DFT results

Task: estimate the DFT (PBEsol) result for strontium titanium trioxide [Amm2].
Answer: heat of formation -3.28 eV per atom
In the lab, SrTiO3 (Pm-3m) shows a formation enthalpy of -1672.4 kJ/mol (298 K).

Q: What does DFT (PBE) give for Li5 O5 Ta1 [C2/m] (uniaxial strain ∥ [100]: -1.6%)?
A: The lattice constant a is 9.663 Å, the unit-cell edge length b is 4.040 Å, the lattice parameter c is 5.845 Å, the density is 4.534 g/cm³, the average nearest-neighbor distance is 1.966 Å and the shortest Ta nearest-neighbour distance is 1.990 Å.

Task: estimate the optB88-vdW result for Al1 Ta4 Te8 [F-43m].
Answer: computed Eg 0.00 eV

Q: What does GFN1-xTB (tight binding) give for zinc-blende InAs [F-43m] (-4.5% biaxial strain in the (001) plane)?
A: The V/N is 27.3 A^3/atom.
When unstrained InAs (F-43m) is measured, the volume is 27.79 Å³/atom (diffraction).

Task: estimate the r2SCAN meta-GGA result for As1 Ir1 [P6_3/mmc] (lattice fixed to that of CoAs).
Answer: density of states within about 0.2 eV of the Fermi energy 0.383 states/eV per atom and average electron speed at the Fermi level 8.919 10⁵ m/s

Q: What does PET-OMat-S (machine-learned potential) give for Co2 Cu1 Ni1 [P3m1]?
A: The wavenumber of the lowest-lying optical phonon at the Brillouin zone centre (negative if imaginary) is 88.13 cm⁻¹.

Task: estimate the PET-MAD-S 1.6 (machine-learned potential) result for Mo1 Se9 W2 [Cmmm].
Answer: polycrystalline shear modulus in the Voigt-Reuss-Hill approximation 23.51 GPa, isotropic Young's modulus in the Voigt–Reuss–Hill (VRH) scheme 62.92 GPa, Poisson's ratio νH in the Hill approximation 0.338, longitudinal wave velocity of the polycrystalline aggregate 4.313 km/s, polycrystalline shear wave velocity 2.133 km/s and elastic Debye temperature θD 225.8 K

Q: What does DFT (PBE) give for MnNi [P4/mmm] (on the lattice of MnPd)?
A: The average nearest-neighbor distance is 2.717 Å and the Ni-site bond length averaged over the 12 nearest neighbours is 2.759 Å.

Q: What does SCAN give for B1 Fe3 Ga1 [Pm-3m] (ferromagnetically ordered) (remark: doubtful: it includes the strain energy of another functional's geometry)?
A: The heat of formation is 0.05 eV per atom.

Task: estimate the PBEsol+D3 result for Cl1 La1 Te1 [P4/nmm].
Answer: computed minimum direct band gap 0.447 eV

Task: estimate the DFT (PBE) result for ScGa2BN4 [Pm].
Answer: density 4.856 g/cm³, average nearest-neighbor distance 1.797 Å, lattice constant a 4.879 Å, unit-cell edge length b 3.131 Å, lattice parameter c 5.623 Å and conventional unit-cell parameter β 90.06 °

Task: estimate the PET-OMat-S (machine-learned potential) result for Mo1 O12 W3 [P4/mmm] (biaxially strained by +1% in the (110) plane).
Answer: ΔE vs. the undeformed cell 3.839 meV atom⁻¹ and average in-plane stress (σxx + σyy)/2 (tensile > 0) 3.958 GPa

Q: What does DFT-LDA give for wurtzite aluminium antimonide [P6_3mc]?
A: The computed minimum direct band gap is 0.906 eV.
Experiment gives AlSb (zincblende, F-43m) a smallest direct gap of 2.22 eV (298 K, electroreflectance).

Q: What does DFT-LDA give for Mo1 Se8 Sn1 Zr2 [P2/m] (remark: doubtful: it includes the strain energy of another functional's geometry)?
A: The heat of formation is -0.79 eV per atom.

Q: What does vdW-DF-cx give for a 2D form of germanium disulphide (uniaxial strain of +3% in the sheet plane, transverse to the shortest primitive vector, no Poisson relaxation)?
A: The valence band maximum below the vacuum level is 5.33 eV.

Task: estimate the DFT (PBE) result for Pt6 Si2 Ti1 [P-6] (pressure: 9 GPa).
Answer: computed Eg 0.00 eV

Q: What does r2SCAN+D3(BJ) give for C6 Ge1 Si7 [Cm] (pressure: 8 GPa)?
A: The density of states within about 0.4 eV of the Fermi energy is 0.143 states/eV per atom.

Task: estimate the DFT (PBE) result for a 2D form of bismuth tellurium iodide (ε_biax = +0.75% in plane) (remark: doubtful).
Answer: conduction band minimum below the vacuum level 4.25 eV

Task: estimate the revPBE+D3(BJ) result for In1 Na1 Se2 [R-3m] (uniaxially strained by +2.4% along [1-100], zero transverse strain).
Answer: wavenumber of the lowest-lying optical phonon at the Brillouin zone centre (negative if imaginary) 96.29 cm⁻¹

Task: estimate the PET-MAD-S 1.6+D3(BJ) (machine-learned potential) result for Pb1 S3 Se3 Zn5 [Cm].
Answer: V/N 22.9 A^3/atom

Task: estimate the r2SCAN meta-GGA result for Ag2 H1 N1 [R3m].
Answer: density 7.225 g/cm³, average nearest-neighbor distance 1.657 Å, lattice constant a 4.082 Å, lattice parameter c 11.03 Å and mean radius of the first coordination shell around the silver site 2.610 Å

Task: estimate the PET-OMat-S (machine-learned potential) result for CdMgC2S6 [R-3].
Answer: single-crystal elastic constant C44 12.65 GPa, Poisson's ratio νH in the Hill approximation 0.329, longitudinal wave velocity of the polycrystalline aggregate 4.853 km/s, polycrystalline shear wave velocity 2.451 km/s and elastic Debye temperature θD 302.4 K

Task: estimate the MACE-MPA-0 (machine-learned potential) result for Pd5 Pt3 Si4 [P3m1].
Answer: polycrystalline shear modulus in the Voigt-Reuss-Hill approximation 52.71 GPa, isotropic Young's modulus in the Voigt–Reuss–Hill (VRH) scheme 141.7 GPa, single-crystal elastic constant C11 247.2 GPa, single-crystal elastic constant C12 144.6 GPa, single-crystal elastic constant C13 125.4 GPa and single-crystal elastic constant C33 148.4 GPa

Q: What does DFT (PBEsol) give for Ga5AlAs6 [R3]?
A: The heat of formation is -0.32 eV per atom.